Formula, Space group, Case, Method, Remark, Volume [Å³ per atom], experiment
BaCuZn2Ga, Imm2, -, r2SCAN, -, 21.2, -
LaZn4Pd, F-43m, -, PET-MAD-S 1.6 (machine-learned potential), -, 17.4, -
ZnP2, Pna21, -, PET-OMat-S+D3(BJ) (machine-learned potential), -, 19.4, ZnP2 (P41212): volume 19.99 Å³/atom (diffraction)
zinc selenide, P3m1, -, r2SCAN+SOC, -, 22.7, ZnSe (F-43m): volume 22.76 Å³/atom (diffraction)
Au3AsSe4, P-43m, -, PET-MAD-S 1.6 (machine-learned potential), -, 22.2, -
AsB2P, Pmc2_1, -, r2SCAN-L, -, 12.7, -
ordered Mg0.5Zn0.5O, R3m, at 2 gigapascals, rigid-ion Morse (force field), -, 11.7, -
MnWB4, Immm, -, LDA, doubtful, 8.0, -
Cu3Ni, Pm-3m, -, PBEsol, -, 11.0, -
AlCuNiZn, Cmm2, -, r2SCAN+rVV10, -, 12.0, -
Ga5N2As3, Imm2, -, HSE06, -, 17.6, -
AgLaYZn, F-43m, -, PBEsol, -, 24.4, -
NbNi3, Pmmn, uniaxially strained by +1% along [010], PET-OMAD-S (machine-learned potential), -, 12.0, unstrained NbNi3 (Pmmn): volume 12.32 Å³/atom (diffraction)
F6NiZr, R-3, -, PBEsol, -, 15.7, -
AsB3InP3, P3m1, -, PET-MAD-S 1.6 (machine-learned potential), -, 15.7, -
Ga4LuY3, Cm, -, HSE06, -, 23.7, -
bismuth oxyselenide, I4/mmm, at 10 gigapascals, PBEsol, -, 16.6, Bi2O2Se (I4/mmm) at ambient pressure: volume 18.49 Å³/atom (diffraction)
LiRbSe, P4/nmm, -, rev-vdW-DF2, -, 26.2, -
hcp gallium, P6_3/mmc, -, BEEF-vdW, -, 19.7, "Ga (Cmcm): volume 18.63 Å³/atom (220 K, diffraction)"
Bi2O8SbV, I-4, -, PBEsol, -, 13.1, -
YSc2GaN4, Cmmm, -2.4% biaxial strain in the (001) plane, PET-OMat-S (machine-learned potential), -, 11.5, -
AlB2N3, P3m1, at 5 GPa, PBEsol, -, 7.2, -
TiSnO4, I-4m2, -, r2SCAN+D3(BJ)-ATM, -, 12.6, -
lead dioxide, I4_1/amd, "(100) biaxial strain, ε = +3%", LDA, -, 15.7, unstrained PbO2 (P42/mnm): volume 13.88 Å³/atom (diffraction)